r²SCAN gives the (011) facet of Mg-Ag-Al compound Mg2AgAl in Cmcm, no. 63 a γ_surf of 0.92 J m⁻².
the study of doping limits (r²SCAN, against HSE06's band edges) predicts that LaTmO3 in Pnma has an n-type doping limit below the CBM of 1.03 eV and an E_F − E_V at the p-type doping limit of 0.80 eV.
r²SCAN predicts that the Y-In compound YIn2 in I41/amd, no. 141 has a ρ_calc of 6.94 g cm⁻³, an energy relative to competing phases of 26 meV/atom, a cohesive energy of the solid of 3.54 eV atom⁻¹ and a N(E_F) of 0.58 per eV per atom.
HSE predicts that AgCuZnGeTe4 in I-4, no. 82 has a calculated VBM–CBM gap of 0.36 eV.
an estimate of Ce³⁺'s light (r²SCAN+U ΔSCF and a learned potential's force constants) gives La2MgHfO6 in R-3 a predicted Stokes shift ΔS of the Ce³⁺ activator of 0.37 eV and an estimated bandwidth of each component of the Ce³⁺ emission doublet at 300 K of 246 meV.
r²SCAN predicts that Hf9S17 (hafnium sulfide) in P3m1, no. 156 (remark: the magnetic order is undecided) has a net magnetization of 0.04 μ_B/atom.
r²SCAN gives the Pr-Mg-Hf compound Pr24Mg7Hf in P4/mmm, no. 123 a formation enthalpy of 0.00 eV atom⁻¹.
HSE predicts that TiSnO4 (titanium tin oxide) in P21212, no. 18 has a calculated minimum direct band gap of 4.23 eV, a calculated E_g^SOC of 4.15 eV, a ρ_calc of 5.83 g cm⁻³ and an energy relative to competing phases of 57 meV/atom.